Simulation summary

compound	space group	case	functional	remark	calculated band-gap energy [eV]	expt.
CaAuAs	P-6m2	+1.2% uniaxial strain along [1-100]	DFT-PBEsol	-	0.00	-
As1 Ga3 P1 Sb1	P3m1	-	DFT-HSE06	-	0.32	-
Sb1 Se1	Imm2	(010) in-plane biaxial strain of -3%	r2SCAN+D3(BJ)	-	0.00	-
As2 O11 Sr1 Ta2	Cm	-	DFT-HSE06	-	4.63	-
wurtzite InP	-	sheared by +1.5% between the [0001] and [1-100] axes	DFT-HSE06	-	1.46	InP (P63mc): band gap = 1.42 eV (nanostructure, 300 K, photoluminescence)
Al2 C3 V5	R-3m	sheared by +3% between the [1-100] and [11-20] axes	HISS	-	0.00	-
Be1 Hg2 S5 Zn2	C222$_1$	-	DFT-r2SCAN	-	1.15	-
Ga3B2As4Sb	Cm	on the lattice of In3B2As4Sb	DFT-HSE06	-	0.68	-
Mg1 Pt9 Zr2	P4/mmm	-	DFT-HSE06	-	0.00	-
CoTiN2	P3m1	-	DFT-HSE06	doubtful: a missing or small moment may come from starting with too little spin, or none	0.00	-
Pt3 S2 Se3 Te1	Cm	(010) biaxial strain, ε$_∥$ = -4.5%, ε$_⊥$ = 0	DFT (LDA)	-	0.00	-
I3 O1 P1	Pmn2$_1$	-	DD-RSH-CAM	doubtful: the differences between the cells may be largely numerical noise or rounding	4.38	-
Hf2 Nb1 S10 Zr2	P3m1	(0001) in-plane biaxial strain of -0.5%	rev-vdW-DF2	-	0.00	-
RbKLu2P2O	I4mm	-	DFT-r2SCAN	-	0.42	-
B1 Ga5 N5 P1	Cm	-	DFT-r2SCAN	-	0.21	-
C1 Cr1 Nb1 Zr1	P-6m2	-	BEEF-vdW	-	0.00	-
Ge1 Ni6 Si1	P4/mmm	+1% axial strain in the [100] direction	DFT-HSE06	-	0.00	-
Ag1 As2 Bi1 Se6	-	2D sheet, using the AgP$_2$BiSe$_6$ cell parameters	DFT (LDA)	-	0.62	-
La3CuSnSe7	P63	+2% biaxial strain in the (0001) plane	DFT-r2SCAN	-	1.73	-
Sn2SeTe	-	sheet	DFT-r2SCAN	-	0.67	-
Al3 Hf3 Ni2 Rh1	P-62m	-	DFT-HSE06	-	0.00	-
Ag2FeSnS4	Fmm2	-	HSEsol	-	1.36	-
Al1 Ga1 N4 Y2	C2/m	-	DFT-HSE06	-	2.15	-
In1 Mg4 Pd3	P4/mmm	-	DFT-HSE06	-	0.00	-
Li2BeSnSe4	I-4	at 1 GPa	GLLB-SC	-	3.36	-
O2 Ti1	P6$_3$/mmc	-	GW (G₀W₀@PBE)	-	5.73	O2 Ti1 (anatase, I41/amd): band gap = 3.2 eV (bulk)
Hf5 S4 Se6	C2/m	-	rev-vdW-DF2	-	0.49	HfS0.8Se1.2 (alloy, CdI2-type layered hexagonal, P-3m1): band gap = 1.54 eV (300 K, optical absorption)
Ba2 Cu3 Ni1 Si2	P3m1	-	r2SCAN+rVV10	-	0.00	-
C$_8$H$_{10}$	P2$_1$/c	-	SCC-DFTB+LJ (tight binding)	-	5.07	-
Hf2Ge	I4/mcm	-1.6% biaxial strain in the (110) plane	DFT-HSE06	-	0.00	unstrained Hf2Ge (I4/mcm): band gap = 0 eV (metallic, no gap)
Au9 Bi2 In3 Sb1	R3	under 4 GPa	MN15-L	-	0.00	-
Fe3 Ir13	Amm2	-	TM	-	0.00	-